portlandite (CaH<sub>2</sub>O<sub>2</sub>) by vdW-DF-cx -> mean atomic volume 10.6 A^3/atom [measured: volume = 10.96 Å³/atom (298 K, diffraction)]
triclinic Ga<sub>6</sub>AlInO<sub>12</sub> (gallium aluminum indium oxide) in P1 by DFT (LDA) -> calculated energy gap 2.21 eV